1T-PdSe2 (P-3m1), (11-20) surface, 9.4 Å film
functional: PBEsol
workfunction: 4.74 eV
experiment: PdSe2 (puckered pentagonal layered, Pbca): work function = 4.88 eV (film, 20 layers, Kelvin probe force microscopy)

orthorhombic Ag₂SnSTe₂ (Cmc2₁), (100) surface, 19.9 Å film
functional: PBEsol
EA: 4.69 eV

tetragonal Ta₂Ir₂AlSb (I4̄2d), (110) surface, 10.7 Å film
functional: LDA
workfunction: 4.63 eV

cubic Ti₄Co₇Ge₆ (Im3̄m), Co-site Ga (6-fold site), 1 in 14
functional: SCAN+rVV10
electronic DOS in a window of about ±0.4 eV centered on the Fermi energy: 0.849 states/eV per atom

chalcopyrite CuAlS2 (I-42d), Bi substituting for S, 1 in 16
functional: mBEEF
theoretical largest spacing between adjacent energy levels near the Fermi level: 1.101 eV
theoretical E_LUMO − E_HOMO: 0.029 eV
experiment: undoped CuAlS2 (chalcopyrite, I-42d): band gap = 3.6 eV

LuFe4Ge2 (P42/mnm), (100) surface, 7.0 Å film
functional: PBEsol+DMFT
theoretical band gap: 0.00 eV

Ta3Co6AsP5 (P31m), middle pair
functional: r2SCAN
lattice constant a: 6.267 Å
c-axis length: 11.68 Å
shortest As···As pair distance d_min: 5.839 Å

orthorhombic Ti₄Ag₃Au₅ (Imm2)
functional: AM05
electronic DOS in a window of about ±0.4 eV centered on the Fermi energy: 0.442 states/eV per atom